r²SCAN run on Cr4MnMgSe8 (space group F-43m, cubic), 600 K finished: frequency below which heat is carried (50%) = 48 cm-1, frequency below which heat is carried (90%) = 99 cm-1
r2SCAN+rVV10 run on InTe (space group R-3m), at 300 K finished: lattice thermal conductivity (a) = 6.8 W/(m K), lattice thermal conductivity (b) = 6.8 W/(m K), lattice thermal conductivity (c) = 1.2 W/(m K) [experiment: InTe (I4/mcm): thermal conductivity = 0.5 W/(m K) (300 K, lattice part, approximate), thermal conductivity = 1.2 W/(m K) (single crystal, along c, 300 K, less the electrons' part, PPMS thermal transport option)]
r²SCAN run on Fe3Si (space group Fm-3m), at 600 K (remark: metallic, and in good metals electrons carry most of the heat; by PBEsol, their part is 28 W/(m K) at 300 K; the lattice part leaves out scattering by electrons, so may be too high) finished: lattice thermal conductivity = 6.3 W/(m K), isotopically pure lattice thermal conductivity = 6.3 W/(m K), lattice thermal conductivity in 100 nm grains = 6.0 W/(m K), lattice thermal diffusivity = 1.7 mm²/s, isochoric heat capacity = 3.62 MJ/(m³ K), heat capacity weighted anharmonic linewidth percent of frequency = 3.7
HSE06 + spin-orbit coupling run on InGa2As3 (space group Cc) finished: undoped Seebeck coefficient (best conducting, 600 K) = -563 μV/K, undoped Seebeck coefficient (best conducting, 900 K) = -364 μV/K, undoped Seebeck coefficient (second, 600 K) = -585 μV/K, undoped Seebeck coefficient (second, 900 K) = -376 μV/K, undoped Seebeck coefficient (third, 600 K) = -581 μV/K, undoped Seebeck coefficient (third, 900 K) = -375 μV/K